DFT results

With LDA (VWN), we obtain for orthorhombic scandium digermanide (No. 63) (+2% biaxial strain in the (001) plane) a theoretical energy band gap of 0.00 eV. In the lab, unstrained ScGe2 (Cmcm) shows a band gap of 0 eV (a metal, no gap).
Calculations on rhombohedral NbSe2H (No. 160) (on the lattice of NbS2H) with DSH yield a theoretical energy band gap of 1.45 eV.
Calculations on cubic V-Al-Zn compound V6AlZn (No. 200) with DFT-HSE06 yield a theoretical energy band gap of 0.00 eV.
Calculations on TiFeIrIn (F-43m) with r2SCAN+rVV10 (remark: doubtful: the gap is so narrow that the bands may be crossed or inverted) yield a theoretical energy band gap of 0.04 eV.
With DD-PBE0+SOC, we obtain for triclinic KVOBr3Cl (No. 1) a theoretical energy band gap of 2.40 eV.
Calculations on cubic IrPTe (No. 198) with WC yield a theoretical energy band gap of 0.83 eV.
Calculations on tetragonal Ti-Ir-Cu-Al compound TiIrCuAl6 (No. 99) with HISS yield a theoretical energy band gap of 0.00 eV.
Calculations on monoclinic Ta2NbAsP2 (No. 9) with DFT-HSE06 yield a theoretical energy band gap of 0.00 eV.
Calculations on zircon-type ZrSiO4 (+3% biaxial strain in the (110) plane) with DFT-HSE06 yield a theoretical energy band gap of 6.20 eV. Experiment gives unstrained ZrSiO4 (body-centred tetragonal, I41/amd) a band gap of 6.5 eV (approximate).
Calculations on tetragonal LiCa2PSe (No. 123) with DFT-HSE06 yield a theoretical energy band gap of 2.04 eV.
Calculations on PtZn2 (I4/mmm) with DFT-PBEsol yield a theoretical energy band gap of 0.00 eV.
With optB88-vdW, we obtain for WMo2Se2Te4 (P3m1) (-2% biaxial strain in the (0001) plane) a theoretical energy band gap of 0.62 eV.